crystal; space group; system; lab value; method; ΔE_f [eV atom⁻¹]
DyPtAuIn; F-43m; -; -; GGA-PBE; -0.8
Eu2PtSbCl; R3m; -; -; r2SCAN meta-GGA; -1.6
Ta4As3Te2; R3m; -; -; r2SCAN+rVV10; -0.6
GeH4; P21/c; -; -; r2SCAN+D4; 0.1
Ba3(BO3)2; Cmc21; -; -; r2SCAN meta-GGA; -2.9
Pd2TeS6; P-1; -; -; HSE06+D3; -0.2
LiYAs2; P21/m; no spin; -; r2SCAN meta-GGA; -1.2
cesium metatitanate; Cmcm; -; -; r2SCAN meta-GGA; -2.6
MnNb2O6; Pbcn; -; -; r2SCAN+U; -2.9
NaTi2VO6; P21/m; -; -; r2SCAN+rVV10; -3.0
lithium tetrahydridoborate; P42/nmc; -; LiBH4 (Pnma): formation enthalpy = -44.6 kcal/mol (single crystal, 298 K); GGA-PBE; -0.3
Mn4Pt5Ga2; P4mm; -; -; r2SCAN meta-GGA; -0.6
PdAu; Pm-3m; -; -; r2SCAN meta-GGA; -0.1
Co2Ni; Pnma; -; -; r2SCAN meta-GGA; 0.0
Tl3TaO4; Imm2; -; -; HSE06 hybrid DFT; -1.6
NH3Cl2; R3m; -; -; r2SCAN+D4; -0.4
cobaltic fluoride; I4/m; -; CoF3 (R-3c): formation enthalpy = -185 kcal/mol (298 K); r2SCAN+U; -2.1
RbLiHg2Br6; P1; -; -; r2SCAN+rVV10; -1.1
caesium metaphosphate; Pbcm; -; CsPO3 (P21/c): formation enthalpy = -1241 kJ/mol (298.15 K, National Bureau of Standards evaluation); r2SCAN meta-GGA; -2.4
spinel cadmium aluminum sulfide; Fd-3m; -; -; GGA-PBE; -1.0
LiBeSb; P63mc; -; -; GGA-PBE; -0.3
barium selenite; Fm-3m; -; BaSeO3 (P21/m): formation enthalpy = -1041 kJ/mol; HSE06 hybrid DFT; -1.8
Mg4OF6; P63mc; -; -; r2SCAN+rVV10; -3.5
Os2MnSi; Fm-3m; -; -; GGA-PBE; -0.2
BaCu2P4; I4/mmm; -; -; r2SCAN+rVV10; -0.5
MnF3; I4/m; -; MnF3 (C2/c): formation enthalpy = -256 kcal/mol, or -2.78 eV/atom (298 K, mass spectrometry and calorimetry); r2SCAN+U; -2.8
Hf4B4Bi3; P3m1; no spin; -; r2SCAN+rVV10; -0.6
BaSrTh2O6; R32; -; -; r2SCAN meta-GGA; -3.6
arsenious oxide; P21/c; -; As4O6 (octahedral, Fd-3m): formation enthalpy = -1313.9 kJ/mol (298 K); GGA-PBE; -1.2
PHF2; Cmc21; -; -; r2SCAN+rVV10; -1.5
TiFeAs; Pnma; no spin; -; r2SCAN+rVV10; -0.6
(Cl3)(AsF6); P2/c; -; -; r2SCAN+rVV10; -1.6